Calculated properties

[DFT-PBEsol] K2NiF4-type barium orthoplumbate: theoretical smallest direct gap = 1.745 eV
[DFT-HSE06] W3S4Se2, 2D form: theoretical smallest direct gap = 2.416 eV
[r²SCAN+D3(BJ)] SnSSe (Cm, monoclinic), (001) plane strained biaxially by +1%: theoretical smallest direct gap = 1.119 eV
[GW (G0W0 from PBE)] NaLiSe (sodium lithium selenide) (F-43m, cubic), (001) in-plane biaxial strain of -2.25%, no out-of-plane cell relaxation: theoretical smallest direct gap = 4.241 eV
[DFT (LDA)] InGaAlP3 (indium gallium aluminum phosphide) (Imm2, orthorhombic), (001) plane strained biaxially by +1%: theoretical smallest direct gap = 1.119 eV
[DFT-PBE] Bi2ScAlO6 (bismuth scandium aluminum oxide) (P4/mmm, tetragonal), P = 6 GPa: theoretical smallest direct gap = 1.070 eV
[DFT-HSE06] α-copper indium diselenide, strained +1.5% in shear between [100] and [001]: theoretical smallest direct gap = 0.742 eV [experiment: unstrained CuInSe2 (I-42d): band gap 1.05 eV (optical absorption)]
[SCAN] chalcopyrite silver aluminum telluride, (001) plane strained biaxially by +2.25%: theoretical smallest direct gap = 1.305 eV [experiment: unstrained AgAlTe2 (chalcopyrite, I-42d): band gap 2.35 eV]
[DFT-HSE06] SnSb2Se2Te2, 2D form: theoretical smallest direct gap = 0.672 eV
[DFT-PBEsol] Cd2HgF6 (cadmium mercury fluoride) (P-3m1, trigonal), (0001) plane strained biaxially by +1.5%: theoretical smallest direct gap = 1.983 eV
[HSE06@PBE] Zr2GeSiO8 (I-4, tetragonal): theoretical smallest direct gap = 6.257 eV
[GW (G0W0 from PBE)] NaMgAs (P4/nmm): theoretical smallest direct gap = 1.695 eV
[DFT-r2SCAN] hieratite (potassium hexafluorosilicate), +3% axial strain along [111] at fixed cross-section: theoretical smallest direct gap = 8.434 eV [experiment: unstrained K2SiF6 (Fm-3m): optical gap 9.6 eV (powder, 7.3 K, exciton peak in synchrotron VUV luminescence excitation spectrum)]
[DFT-HSE06] indium vanadate (InVO4) (I4_1/a, tetragonal), in the unit cell of YVO4: theoretical smallest direct gap = 3.172 eV
[HSE06@PBE] SnSi3O8 (C2/m, monoclinic), uniaxially strained by -3% along [010]: theoretical smallest direct gap = 5.715 eV
[GW (G0W0 from PBE)] SiGe (I-4m2): theoretical smallest direct gap = 1.049 eV